Simulation summary

crystal; space group; case; experiment; theory; remark; result
vanadium silver boride V₃Ag₃B; #227; -; -; PBE; -; cell length a 11.91 angstrom
cadmium tin zinc oxide CdSnZnO₃; #25; -; -; r²SCAN; -; "cell length a 3.560 angstrom; lattice parameter b 11.78 angstrom; cell length c 4.966 angstrom; calculated density 5.493 g/cm3; mean nearest-neighbour distance 2.020 angstrom"
SnO₂ (tin dioxide); #87; -; SnO2 (cassiterite, P42/mnm): density = 6.95 g/cm³ (single crystal); PBE; -; "cell length a 10.81 angstrom; cell length c 3.233 angstrom; calculated density 5.296 g/cm3; mean nearest-neighbour distance 2.085 angstrom; shortest bond length from Sn to its first coordination sphere 2.075 angstrom; maximum distance from Sn to its first-shell neighbors 2.143 angstrom"
ordered Ge₀.₃Si₀.₇; #44; -1.5% biaxial strain in the (001) plane; -; r²SCAN; -; "cell length a 3.838 angstrom; lattice parameter b 19.16 angstrom; cell length c 5.559 angstrom; calculated density 3.368 g/cm3; mean nearest-neighbour distance 2.350 angstrom; shortest bond length from Ge to its first coordination sphere 2.379 angstrom"
TiSi3C4; P3m1; -; -; PBEsol; -; "cell length a 3.122 angstrom; cell length c 20.73 angstrom; calculated density 3.419 g/cm3; mean nearest-neighbour distance 1.909 angstrom; shortest bond length from Ti to its first coordination sphere 1.960 angstrom; maximum distance from Ti to its first-shell neighbors 2.069 angstrom"
AgAlB₄C₄; #10; -0.5% uniaxial strain along [001]; -; PBE; -; "cell length a 4.717 angstrom; lattice parameter b 2.767 angstrom; cell length c 7.609 angstrom; calculated density 3.895 g/cm3; mean nearest-neighbour distance 1.685 angstrom; shortest bond length from C to its first coordination sphere 1.544 angstrom"
ordered Ge₀.₇₅Si₀.₂₅; #187; +2% uniaxial strain along [0001]; -; r²SCAN; -; "cell length a 3.942 angstrom; cell length c 13.31 angstrom; calculated density 4.562 g/cm3; mean nearest-neighbour distance 2.424 angstrom; shortest bond length from Si to its first coordination sphere 2.396 angstrom; maximum distance from Si to its first-shell neighbors 2.421 angstrom"
Ta₃CN₂; #38; +1.5% biaxial strain in the (010) plane; -; PBEsol; -; "cell length a 2.955 angstrom; lattice parameter b 9.062 angstrom; cell length c 5.249 angstrom; calculated density 13.77 g/cm3; mean nearest-neighbour distance 2.094 angstrom; shortest bond length from N to its first coordination sphere 2.035 angstrom"
calcium manganese silicide CaMn₉Si₂; #141; -; -; PBE; -; "cell length a 9.794 angstrom; cell length c 6.332 angstrom"
8H-zinc sulphide; -; -; "a = 3.82, c = 24.96 Å (8H); ZnS (phase not stated): density = 4.09 g/cm³ (298 K, CVD)"; PBEsol; -; "cell length a 3.788 angstrom; cell length c 24.77 angstrom; calculated density 4.206 g/cm3; mean nearest-neighbour distance 2.320 angstrom; shortest bond length from S to its first coordination sphere 2.319 angstrom; maximum distance from S to its first-shell neighbors 2.325 angstrom"
magnesium lead fluoride MgPbF₆; #123; -; -; r²SCAN; -; "cell length a 4.172 angstrom; cell length c 8.126 angstrom; calculated density 4.056 g/cm3; mean nearest-neighbour distance 2.058 angstrom; shortest bond length from Pb to its first coordination sphere 2.027 angstrom; maximum distance from Pb to its first-shell neighbors 2.086 angstrom"
D022 NbAl3; I4/mmm; -; "a = 3.845, c = 8.601 Å (D0_22); NbAl3 (tetragonal, I4/mmm): density = 4.46 g/cm³ (theoretical density)"; PBE; -; "cell length a 3.852 angstrom; cell length c 8.634 angstrom; calculated density 4.507 g/cm3; mean nearest-neighbour distance 2.724 angstrom; shortest bond length from Al to its first coordination sphere 2.724 angstrom; maximum distance from Al to its first-shell neighbors 2.893 angstrom"
Be2RuPt; P4/mmm; -; -; PBEsol; -; "cell length a 2.772 angstrom; cell length c 5.619 angstrom; calculated density 12.08 g/cm3; mean nearest-neighbour distance 2.398 angstrom; shortest bond length from Ru to its first coordination sphere 2.384 angstrom; maximum distance from Ru to its first-shell neighbors 2.384 angstrom"
Ru3Pd2Ge2Si3; Cmmm; at 1.5 GPa; -; r²SCAN; -; "cell length a 4.228 angstrom; lattice parameter b 21.36 angstrom; cell length c 2.969 angstrom; calculated density 9.233 g/cm3; mean nearest-neighbour distance 2.565 angstrom; shortest bond length from Si to its first coordination sphere 2.560 angstrom"
GeSi2O6; C222; -1% biaxial strain in the (001) plane; -; PBEsol; -; "cell length a 5.092 angstrom; lattice parameter b 8.958 angstrom; cell length c 5.739 angstrom; calculated density 2.852 g/cm3; mean nearest-neighbour distance 1.628 angstrom; shortest bond length from Si to its first coordination sphere 1.612 angstrom"
GeSb₂SeTe₃; #44; -; -; PBEsol; -; "cell length a 5.884 angstrom; lattice parameter b 6.009 angstrom; cell length c 11.90 angstrom; calculated density 6.139 g/cm3; mean nearest-neighbour distance 2.781 angstrom"
intermetallic NdNi₄Tl₂In₂; #194; -; -; PBE; -; "cell length a 4.518 angstrom; cell length c 19.34 angstrom"
defect chalcopyrite cadmium thiogallate; #82; -; a = 5.577, c = 10.08 Å (defect chalcopyrite, 298 K), density = 4.03 g/cm³ (defect chalcopyrite); PBE; -; "cell length a 5.642 angstrom; cell length c 10.43 angstrom; calculated density 3.802 g/cm3; mean nearest-neighbour distance 2.359 angstrom"
Bi₂O₂Se (bismuth oxyselenide); #139; -; a = 3.89 Å (body-centred tetragonal layered, X-ray diffraction); PBEsol; -; "cell length a 3.874 angstrom; cell length c 12.15 angstrom; calculated density 9.635 g/cm3; mean nearest-neighbour distance 2.504 angstrom; shortest bond length from Bi to its first coordination sphere 2.315 angstrom; maximum distance from Bi to its first-shell neighbors 2.315 angstrom"
ordered LiGa₀.₅Al₀.₅O₂; #20; -2% biaxial strain in the (001) plane; -; PBE; -; "cell length a 7.308 angstrom; lattice parameter b 7.377 angstrom; cell length c 6.474 angstrom; calculated density 3.322 g/cm3; mean nearest-neighbour distance 1.828 angstrom; shortest bond length from Li to its first coordination sphere 1.942 angstrom"
bismuth iron aluminum oxide Bi₂FeAlO₆; #146; -1.5% uniaxial strain along [0001]; -; PBEsol; not the ground state; "cell length a 5.487 angstrom; cell length c 13.35 angstrom; calculated density 8.538 g/cm3; mean nearest-neighbour distance 1.999 angstrom; shortest bond length from Al to its first coordination sphere 1.885 angstrom; maximum distance from Al to its first-shell neighbors 1.964 angstrom"
yttrium scandium indium nitride YSc₃InN₅; #107; -; -; PBEsol; -; "cell length a 3.258 angstrom; cell length c 22.93 angstrom; calculated density 5.575 g/cm3; mean nearest-neighbour distance 2.236 angstrom"
tetragonal CsPb2Cl5; I4/mcm; -; a = 8.119, c = 14.749 Å (tetragonal layered, single crystal, 300 K, single-crystal X-ray diffraction); PBEsol; -; "cell length a 8.005 angstrom; cell length c 14.76 angstrom; calculated density 5.087 g/cm3; mean nearest-neighbour distance 2.894 angstrom; shortest bond length from Pb to its first coordination sphere 2.767 angstrom; maximum distance from Pb to its first-shell neighbors 3.134 angstrom"
ordered In₀.₅Ga₀.₅P₀.₅As₀.₅; #5; I212121 order; -; PBE; -; "cell length a 8.251 angstrom; lattice parameter b 11.74 angstrom; cell length c 5.834 angstrom; calculated density 4.824 g/cm3; mean nearest-neighbour distance 2.479 angstrom"